Computed values

Task: estimate the rev-vdW-DF2 result for ordered W₀.₅Mo₀.₅S₂ (space group Pmmn).
Answer: mean atomic volume 18.0 Å3/atom

Q: What does HISS give for CrAl (space group Fd3̄m)?
A: The mean atomic volume is 15.4 Å3/atom.

Q: What does DFT (PBEsol) give for ordered GaSb₀.₂₅As₀.₇₅ (space group P6₃mc)?
A: The mean atomic volume is 24.1 Å3/atom.

Task: estimate the MS-B86bl result for cubic BaPbO₃ (space group Pm3̄m).
Answer: mean atomic volume 16.4 Å3/atom
In experiments on BaPbO3 (C2/m), the volume is 15.47 Å³/atom (diffraction).

Q: What does DFT (PBEsol) give for CrPt₅ (space group Pm)?
A: The mean atomic volume is 14.7 Å3/atom.

Q: What does DFT (PBEsol) give for Zr₆PdSn (space group P3)?
A: The mean atomic volume is 20.6 Å3/atom.

Task: estimate the hybrid DFT (HSE06) result for ordered Cd₀.₆Zn₀.₄S₀.₂Te₀.₈ (space group Cm).
Answer: mean atomic volume 30.5 Å3/atom

Task: estimate the DFT (r2SCAN) result for W₃FeS₄ (space group P1̄).
Answer: mean atomic volume 17.0 Å3/atom

Q: What does DFT (r2SCAN) give for Li₂BaSnSTeSe₂ (space group Cm)?
A: The mean atomic volume is 28.2 Å3/atom.

Q: What does DFT-LDA give for Ba₂NbIrO₆ (space group Fm3̄m)?
A: The mean atomic volume is 12.8 Å3/atom.

Q: What does DFT (PBEsol) give for Ba2P2O7 (space group C2/m)?
A: The mean atomic volume is 16.5 Å3/atom.
In the lab, Ba2P2O7 (Pnma) shows a volume of 16.36 Å³/atom (296 K, diffraction).

Task: estimate the DFT (PBEsol) result for LiGeBiSe3 (space group P3m1) (P3m1 order with 50% unlike pairs).
Answer: mean atomic volume 22.9 Å3/atom